Computed values

| Compound | Space group | Case | Functional | Remark | Result | expt. |
|---|---|---|---|---|---|---|
| Cs4Ge3S3 | Fmm2, orthorhombic | at 1.5 GPa | revTPSS | - | density of states within about 0.2 eV of the Fermi energy 0.265 states/eV per atom | - |
| Ga2SbBr | P-6m2, hexagonal | - | r2SCAN+rVV10 | - | calculated electronic band gap 0.00 eV | - |
| GaAlSb2 | P3m1, trigonal | - | DFT (LDA) | doubtful: the gap is so narrow that the bands may be inverted | effective mass of electrons 0.04 m_0 | - |
| HP3-silicon disulfide | - | - | PBE+D3(BJ) | - | structural energy difference relative to the Ibam form -3.76 meV/atom | - |
| trigonal Cr2NaK3O8 | - | at 3 GPa | PET-OMAD-S (machine-learned potential) | - | volume 14.5 A^3/atom | Cr2NaK3O8 (P-3m1) at ambient pressure: volume 15.96 Å³/atom (diffraction) |
| TaNbSi2 | R-3m | at 8 GPa | DFT-r2SCAN | - | density of states within about 0.2 eV of the Fermi energy 0.559 states/eV per atom; average vF 5.426 10⁵ m/s | - |
| NbV3S8 | C2/m | - | DFT-PBEsol | - | volume 16.4 A^3/atom | - |
| Al3GaPAs3 | Pm, monoclinic | - | DFT-PBEsol | - | ρ_calc 3.797 g/cm^3; average nearest-neighbor distance 2.413 Å; lattice parameter along the a axis 6.522 Å; cell parameter along the b axis 3.968 Å; lattice parameter c 6.866 Å; angle β between the conventional lattice vectors a and c 90.02 deg | - |
| NbTaLi2N4 | C2/m, monoclinic | - | DFT-PBE | - | calculated electronic band gap 1.04 eV | - |
| In4Se3S | P-6m2, hexagonal | - | PBE+D3(BJ) | - | effective mass of electrons 0.09 m_0 | - |
| Hf2SSe3 | P3m1, trigonal | +2% biaxial strain in the (0001) plane | r2SCAN+rVV10 | without LO-TO splitting | top zone-centre optical mode 294 cm⁻¹ | - |
| ZrTi3O8 | Cm | - | PET-MAD-S 1.6+D3(BJ) (machine-learned potential) | - | volume 12.0 A^3/atom | - |